| Crystal | Space group | Case | Method | Remark | Result | measured |
|---|---|---|---|---|---|---|
| Gd8AuGa7O24 | P-1 | (1-10) surface | r²SCAN | - | surface energy σ 1.26 J/m² | - |
| titanium tantalum nitride TiTa2N3 | No. 189 | - | PBEsol | - | enthalpy of formation -1.41 eV atom⁻¹ | - |
| Ca23YW7AtO48 | No. 2 | - | r2SCANh | - | calculated band-gap energy 2.75 eV | - |
| Mo2CoGa3 | P4132 | - | LDA | - | G 105 GPa; E 272 GPa | - |
| Sr5Mg24Si18 | Cmmm | - | LDA | - | enthalpy of formation -0.25 eV atom⁻¹ | - |
| thallium niobium fluoride TlNbF8 | No. 2 | (001) surface plane | r2SCAN+rVV10 | - | depth of the valence band maximum below the vacuum level in semilocal DFT 10.41 eV; semi-local DFT electron affinity (EA) 7.04 eV | - |
| lanthanum hafnium nitride La3Hf4N8 | No. 166 | - | r²SCAN | - | calculated band-gap energy 0.00 eV | - |
| strontium copper indium sulfide SrCuInS3 | No. 63 | (130) surface plane | r2SCAN+rVV10 | - | valence band maximum below the vacuum level 4.50 eV | - |
| CdP2 | Pna21 | - | r2SCAN+rVV10 | - | density ρ 4.18 g/cm^3; energy relative to the most stable decomposition products -29 meV/atom; E_coh per atom 2.98 eV atom⁻¹ | density 4.19 g/cm³ (α, single crystal, directly measured density) |
| vanadium iron boride VFe3B4 | No. 25 | - | r²SCAN | - | magnetization M 0.78 μ_B/atom | - |
| strontium tantalum selenide SrTa2Se4 | No. 57 | - | r2SCAN+rVV10 | - | volume per atom 23.5 A^3/atom | - |
| erbium gold oxide ErAuO2 | No. 166 | - | HSE06 | 4f levels left out | calculated direct band gap 3.54 eV; calculated E_g (with SOC) 3.32 eV | - |
| RbHgI3 | P4/mmm | - | r2SCAN+rVV10 | - | density ρ 5.66 g/cm^3; energy relative to the most stable decomposition products 25 meV/atom; E_coh per atom 2.06 eV atom⁻¹ | - |
| Rb4Sr2ZrNbO7N | No. 7 | - | a fit to the RPA's screening (on r2SCAN's bands) | - | range-separation parameter μ 1.35 Å⁻¹ | - |
| Mg4CuZn4AlSi10P20 | No. 82 | - | r²SCAN | - | G 49 GPa; E 125 GPa | - |
| BiInO3 | Pnma | - | HSE06 | - | volume per atom 13.7 A^3/atom | volume 13.99 Å³/atom (diffraction) |
| TiNbAu intermetallic | No. 129 | - | rev-vdW-DF2 | - | density ρ 10.92 g/cm^3; energy relative to the most stable decomposition products 0 meV/atom; total DOS at the Fermi energy 0.94 per eV per atom | - |
| IrCu2Zn5 intermetallic | No. 123 | (111) surface plane | r²SCAN | - | surface energy σ 1.29 J/m² | - |
| RbAg2AsS4 | No. 121 | - | r²SCAN | - | magnetization M 0.00 μ_B/atom | - |
| niobium sulfide NbS2 | No. 87 | (130) surface plane | PBEsol | - | surface energy σ 0.38 J/m² | - |
| ScZr2PS4 | No. 166 | - | r²SCAN | - | density ρ 3.72 g/cm^3; energy relative to the most stable decomposition products 237 meV/atom; E_coh per atom 5.42 eV atom⁻¹; total DOS at the Fermi energy 0.53 per eV per atom | - |
| Re4CN | No. 187 | - | the RPA on formation and cohesion (on r2SCAN's orbitals) | - | ΔE_f^RPA -0.05 eV atom⁻¹; E_coh (RPA) 7.27 eV atom⁻¹ | - |
| cadmium zinc aluminum selenide Cd3Zn7Al4Se15 | No. 8 | - | r²SCAN | - | magnetization M 0.00 μ_B/atom | - |
| tantalum tungsten nitride TaWN | No. 129 | (001) surface plane | r2SCAN+rVV10 | - | electron work function 2.67 eV | - |